DFT results

emplectite CuBiS2, at a pressure of 3 GPa by PBEsol -> minimum optical phonon frequency ω_min at the Γ point (imaginary modes negative) 23.32 1/cm, isotropic average of the lattice thermal conductivity tensor at room temperature 3.083 W/mK, isotopically pure lattice thermal conductivity κ_pure at room temperature, averaged over x, y and z 3.091 W/mK [experiment: CuBiS2 (Pnma) at ambient pressure: thermal conductivity = 0.5 W/(m K) (300 K)]
V6IrAu intermetallic (Pm-3) by HSE06 -> minimum optical phonon frequency ω_min at the Γ point (imaginary modes negative) 112.3 1/cm
GaAl3N3Sb (Cm) by PET-MAD-S 1.6 (machine-learned potential) -> minimum optical phonon frequency ω_min at the Γ point (imaginary modes negative) 94.94 1/cm
cesium lithium antimonide (CsLi2Sb) (Fm-3m) by SevenNet-l3i5 (machine-learned potential) -> minimum optical phonon frequency ω_min at the Γ point (imaginary modes negative) 67.29 1/cm
Ca2Cd3Se4Te (Cm), ε = +2.25% along [100], all other strain components zero by r2SCAN -> minimum optical phonon frequency ω_min at the Γ point (imaginary modes negative) 27.25 1/cm
In4NAs2P (R3m) by r2SCAN -> minimum optical phonon frequency ω_min at the Γ point (imaginary modes negative) 35.16 1/cm
CuAl2-type iron digermanide, ε_[001] = -1.6%, uniaxial by PET-OMat-S (machine-learned potential) -> minimum optical phonon frequency ω_min at the Γ point (imaginary modes negative) 138.2 1/cm
PdIn2 intermetallic (I4/mcm) by PBEsol -> minimum optical phonon frequency ω_min at the Γ point (imaginary modes negative) 77.73 1/cm